DFT results

Mn (space group Im-3m) by PET-OMat-S (machine-learned potential) (remark: not the ground state) -> volume 11.3 Å³/atom; vs measured: Mn (I-43m): volume 12.20 Å³/atom (diffraction)
trigonal Al2C4Nb3W3 (space group P3m1) by SevenNet-l3i5 (machine-learned potential) -> volume 13.2 Å³/atom
orthorhombic GeO6Si2 (space group C222), -2% (001) biaxial strain by rigid-ion Morse (force field) -> volume 14.6 Å³/atom
cubic gallium(III) nitride, +3% (110) biaxial strain by DFT-LDA -> volume 12.0 Å³/atom; vs measured: unstrained GaN (P63mc): volume 11.52 Å³/atom (diffraction)
rhombohedral HgMg4S3Se2 (space group R3m) by MACE-MPA-0 (machine-learned potential) -> volume 25.6 Å³/atom
orthorhombic CaSi2V (space group Pnma) by GGA-PBE -> volume 18.3 Å³/atom
rhombohedral Hf5NSi4 (space group R-3m) by MACE-MPA-0 (machine-learned potential) -> volume 17.3 Å³/atom
c-boron monophosphide by GFN1-xTB (tight binding) -> volume 12.0 Å³/atom; vs measured: volume 11.68 Å³/atom (diffraction)
orthorhombic Fe2NiPt (space group Pmmm), uniaxial strain ∥ [010]: +1.2% by EAM (force field) -> volume 11.8 Å³/atom
orthorhombic AsOsP (space group Pmn21) by MACE-MPA-0 (machine-learned potential) -> volume 16.0 Å³/atom
rhombohedral Cd2O6SnTi (space group R3), +1.6% (0001) biaxial strain by r2SCAN meta-GGA -> volume 12.7 Å³/atom
monoclinic ordered SnSe0.2Te0.8 (space group C2/m) by GGA-PBE -> volume 31.8 Å³/atom
tetragonal AgCoCu6 (space group P4/mmm), -3% (001) biaxial strain by GGA-PBE -> volume 12.3 Å³/atom
monoclinic C6Ta5W (space group C2/m) by r2SCAN meta-GGA -> volume 11.0 Å³/atom
spinel cobalt(II,III) sulfide by GGA-PBE -> volume 14.4 Å³/atom; vs measured: volume 14.91 Å³/atom (diffraction)
hexagonal manganese bismuthide (space group P63/mmc), -1.2% (0001) biaxial strain by SevenNet-l3i5 (machine-learned potential) -> volume 23.0 Å³/atom; vs measured: unstrained MnBi (P63/mmc): volume 24.50 Å³/atom (diffraction)
tetragonal O5WZr (space group I4mm), at 2.5 gigapascals by MACE-MPA-0 (machine-learned potential) -> volume 19.5 Å³/atom
orthorhombic Al5NP4 (space group Imm2), uniaxial strain ∥ [010]: +0.8% by GFN1-xTB (tight binding) -> volume 19.6 Å³/atom
trigonal ordered In0.5Al0.5N (space group P3m1) by PET-OMat-S (machine-learned potential) -> volume 13.3 Å³/atom
hexagonal ordered AlSe0.5S0.5 (space group P-6m2) by PET-OMat-S+D3(BJ) (machine-learned potential) -> volume 22.9 Å³/atom
high-pressure rhombohedral ClKO3 by r2SCAN meta-GGA -> volume 16.2 Å³/atom; vs measured: ClKO3 (P21/m): volume 17.05 Å³/atom (diffraction)
Hf2Zr3TaN6 (space group P3m1), -3% biaxial strain in the (0001) plane by GGA-PBE -> volume 11.2 Å³/atom
h-boron nitride by rVV10 -> volume 9.2 Å³/atom; vs measured: volume 9.04 Å³/atom (diffraction)
orthorhombic ordered Ge0.75Si0.25 (space group Pmn21), uniaxial strain ∥ [001]: +0.75% by GFN1-xTB (tight binding) -> volume 23.8 Å³/atom